Calculated properties

Q: What does rVV10 give for uranium arsenide (UAs) (Pm-3m, No. 221) (remark: without LO-TO splitting)?
A: The highest phonon wavenumber at q = 0 (without LO–TO splitting) is 136 1/cm.

Q: What does GGA-PBEsol give for Ca2GaTaO6 (I4/m) (remark: doubtful)?
A: The direction-averaged hole mass mh (harmonic mean) is 2.279 m₀.

Task: estimate the MACE-MPA-0 (machine-learned potential) result for Hf2Ti2C3 (C2/m, No. 12).
Answer: incompressibility 200 GPa

Task: estimate the BEEF-vdW result for Hf3Co2Pd2Si5 (Pmm2, No. 25).
Answer: calculated VBM–CBM gap 0.00 eV

Q: What does HSE06 hybrid DFT give for NbPt2Co (P4/mmm)?
A: The θD from elastic constants is 400.6 K.

Task: estimate the HSE06@PBE result for β-tridymite silica.
Answer: calculated VBM–CBM gap 7.21 eV
In experiments on SiO2 (quartz, P3121), the band gap is 9.0 eV (approximate).

Q: What does GAM give for La2AlSi2 (Immm, No. 71)?
A: The formation energy per atom is -0.45 eV/atom.

Task: estimate the GGA-PBEsol result for K4TlInCl6 (C2/m) (+1% biaxial strain in the (010) plane).
Answer: V/N 31.1 A^3/atom

Q: What does HSE12+SOC give for CuHf2Sb3 (P-4m2, No. 115)?
A: The calculated VBM–CBM gap is 0.00 eV.

Task: estimate the GGA-PBEsol result for Pb4SnSe3Te2 (R3m, No. 160) (-0.75% biaxial strain parallel to (11-20)).
Answer: V/N 29.6 A^3/atom

Task: estimate the B3LYP result for MgB2S4 (I4/m).
Answer: calculated VBM–CBM gap 3.76 eV

Q: What does EAM (force field) give for Ni2Pt7 (Fmmm, No. 69)?
A: The G_VRH is 70.20 GPa, the VRH Young's modulus is 193.3 GPa, the ν_VRH is 0.377, the polycrystalline longitudinal sound velocity is 4.268 km s⁻¹, the polycrystalline transverse sound velocity is 1.897 km s⁻¹ and the θD from elastic constants is 264.2 K.

Task: estimate the GGA-PBEsol result for Cd4AsSe2I (C2, No. 5).
Answer: total energy with respect to the I-42m-ordered phase -3.596 meV per atom

Task: estimate the GGA-PBEsol result for NaBa2O6Cl (Fm-3m, No. 225).
Answer: formation energy per atom -1.41 eV/atom

Q: What does r2SCAN meta-GGA give for Hf2Zr2Al3 (P6/mmm, No. 191) ((0001) biaxial strain, ε∥ = +2%, ε⊥ = 0)?
A: The density of states within about 0.2 eV of the Fermi energy is 0.439 states/eV per atom, the strain energy is 13.18 meV per atom and the avg. in-plane stress (+ = tension) is 5.301 GPa.

Task: estimate the r2SCAN meta-GGA result for Cr2Ni2AgAu3 (Fmmm, No. 69) (lattice fixed to that of Cr2Pd2AgAu3).
Answer: net spin moment 1.10 μ_B/atom

Task: estimate the r2SCAN meta-GGA result for SrLa2Al2Ge4 (P1) (P1 order).
Answer: density of states within about 0.4 eV of the Fermi energy 0.419 states/eV per atom and total energy with respect to the Cm-ordered phase -9.497 meV per atom

Task: estimate the DFT-LDA result for sulfur (S) (I4/mmm, No. 139).
Answer: V/N 20.4 A^3/atom
Experiment gives S (Fddd) a volume of 25.78 Å³/atom (diffraction).

Task: estimate the r2SCAN meta-GGA result for ordered YPt5Al1.5Ga0.5 (Amm2, No. 38).
Answer: density of states within about 0.4 eV of the Fermi energy 0.227 states/eV per atom

Task: estimate the r2SCAN meta-GGA result for hexagonal diamond (carbon).
Answer: density 3.518 g/cm³, ⟨dNN⟩ 1.538 Å, cell parameter a 2.505 Å, unit-cell parameter c 4.172 Å and mean bond length between the C site and its 4 nearest neighbours 1.544 Å
In experiments on it, a = 2.49, c = 4.144 Å (diffraction). In experiments on C (hexagonal (graphite), P63/mmc), the density is 2.25 g/cm³.

Q: What does SevenNet-l3i5 (machine-learned potential) give for Ca4Ag3Ge (R-3m, No. 166) (uniaxial strain ∥ [11-20]: +1.6%, transverse dimensions constant)?
A: The strain energy is 1.270 meV per atom and the uniaxial normal stress (compression negative) is 0.983 GPa.

Q: What does HLE16 give for H3CdSBr3 (P1, No. 1)?
A: The conduction-band effective mass is 0.45 m₀.

Task: estimate the r2SCAN meta-GGA result for PbBe3S3Se (Pmm2, No. 25) (remark: doubtful).
Answer: conduction-band effective mass 0.72 m₀

Task: estimate the GGA-PBEsol result for FeNi6Ge (P4/mmm, No. 123) (under uniaxial strain of +1.6% in the [001] direction).
Answer: calculated VBM–CBM gap 0.00 eV